Calculations on Fe2Sb (P4/nmm) with r²SCAN+rVV10 yield a density of states within about 0.4 eV of the Fermi energy of 0.479 states/eV per atom, a degree of spin polarisation around E_F of -27.40 % and a largest local spin magnetic moment μ_spin of 2.898 μ_B.
Measurements on unstrained GaAs (F-43m) find a volume of 22.59 Å³/atom (diffraction). With TPSSh, we obtain for WZ GaAs (-1.5% biaxial strain parallel to (11-20)) a volume of 22.4 Å^3/atom.
Calculations on AlGa3PN3 (Pm) (+1.6% axial strain in the [100] direction) with SG4 yield a min. optical phonon freq. at Γ (imag. as negative) of 91.13 cm^-1.
Calculations on Al4Ti2Lu (I4/mmm) with OFR2 yield a volume of 17.6 Å^3/atom.
With vdW-DF3-opt1, we obtain for ZrHf3N (Pm-3m) (remark: without LO-TO splitting) a highest-frequency Γ mode without LO–TO splitting of 497 cm^-1.
Calculations on ordered Cs1.5Li0.5Mo0.5W0.5O4 (P3m1) with rSCAN (remark: doubtful: it includes the strain energy of another functional's geometry) yield a ΔE_f of -2.30 eV/atom.
Calculations on Y2Pt3AuAl2 (P3m1) (on the lattice of Y2Pt3NiAl2) with r²SCAN yield a density of states within about 0.2 eV of the Fermi energy of 0.487 states/eV per atom.
Calculations on ordered La2Se1.5S1.5 (Pmc2_1) with LDA yield a volume of 25.3 Å^3/atom.